Simulation summary

compound; space group; system; functional; remark; highest Γ-point phonon frequency [1/cm]; measured
Ga3AlN2Sb2; Cm; -; DFT (r2SCAN); without LO-TO splitting; 907; -
Mo3Rh2Pt; P-6m2; in the unit cell of Mo3Rh2Ni; DFT (PBEsol); without LO-TO splitting; 246; -
Sn2GePb5; Cmm2; (001) biaxial strain, ε = +2%; PET-OMAD-S (machine-learned potential); without LO-TO splitting; 181; -
K2HgSnSe4; I-42m; -; PET-MAD-S 1.6 (machine-learned potential); without LO-TO splitting; 232; -
ordered In0.75Ga0.25N; P-4m2; -; DFT (PBEsol); without LO-TO splitting; 603; -
delafossite CuInO2; R-3m; +1.2% [0001]/[1-100] shear strain; SOGGA; without LO-TO splitting; 658; unstrained CuInO2 (3-layer polytype, R-3m): highest zone-centre phonon 678 cm⁻¹ (powder, Raman)
Ba3As2P4N8O6; P-1; -; DFT (PBEsol); without LO-TO splitting; 1152; -
SrNi2As2; I4/mmm; +1.5% biaxial strain in the (100) plane; DFT (PBEsol); without LO-TO splitting; 238; -
CaCo2Si2; I4/mmm; -; PET-MAD-S 1.6 (machine-learned potential); without LO-TO splitting; 391; -
Tl2ZrCl4IBr; Cm; (001) biaxial strain, ε = +3%; DFT (PBEsol); without LO-TO splitting; 300; -
Ni2GaSi; P4/mmm; -; DFT (PBEsol); without LO-TO splitting; 340; -
NaCaLaBr6; P3; in the unit cell of NaSrLaBr6; MACE-MPA-0 (machine-learned potential); without LO-TO splitting; 135; -
Cd4Hg3S6Se; R3m; pressurized to 4 GPa; DFT (PBEsol); without LO-TO splitting; 316; -
ScFeO3; Amm2; -; hybrid DFT (HSE06); "not the ground state; without LO-TO splitting"; 701; -
Ga3BP3Sb; P3m1; -; PET-OMAD-S (machine-learned potential); without LO-TO splitting; 555; -
Sr2ZnSe2F2; P-4m2; in the unit cell of Sr2ZnTe2F2; hybrid DFT (HSE06); without LO-TO splitting; 264; -
YTaAs; I4/mmm; (001) biaxial strain, ε = +0.75%; DFT (PBEsol); without LO-TO splitting; 218; -
TaGe2; P6222; -; DFT (r2SCAN); without LO-TO splitting; 250; -
GaAlSSe2; Cc; (001) in-plane biaxial strain of -4.5%, no out-of-plane cell relaxation; hybrid DFT (HSE06); without LO-TO splitting; 504; -
Ga4NP3; R3m; -; DFT (r2SCAN); without LO-TO splitting; 592; -
BaMgOPo; P63mc; (0001) biaxial strain, ε = +1%; DFT (r2SCAN); without LO-TO splitting; 631; -
ordered In0.5Ga0.5N; P3m1; ε_[0001] = -3%, uniaxial; GFN1-xTB (tight binding); without LO-TO splitting; 483; -
MgAl2S4; R-3m; -; rev-vdW-DF2; without LO-TO splitting; 576; -
Ta3AlC2 MAX phase; -; ε_[0001] = +0.5%, uniaxial; DFT (r2SCAN); without LO-TO splitting; 696; -
CO2; P42/mnm; -; SevenNet-0+D3(BJ) (machine-learned potential); without LO-TO splitting; 2310; CO2 (alpha-CO2 (cubic), Pa-3): highest zone-centre phonon 2344 cm⁻¹ (film, 65 K, infrared transmission spectroscopy)
Cs5AgCl4; I4/mmm; -0.8% uniaxial strain along [001]; PET-MAD-S 1.6 (machine-learned potential); without LO-TO splitting; 145; -
ScRhNiHg; F-43m; -; DFT (r2SCAN); without LO-TO splitting; 213; -
Rb3CuI2; Immm; +1.5% biaxial strain in the (001) plane; DFT (PBEsol); without LO-TO splitting; 78; -
Ti2ZnGe3; Amm2; -2% biaxial strain in the (100) plane; DFT (r2SCAN); without LO-TO splitting; 318; -
GeSe2; I-42d; (110) biaxial strain, ε = +3%; DFT (r2SCAN); without LO-TO splitting; 290; -
VPd; Pmma; -; MACE-MPA-0 (machine-learned potential); without LO-TO splitting; 198; -
MgZn8; I4/mmm; -; DFT (PBEsol); without LO-TO splitting; 256; -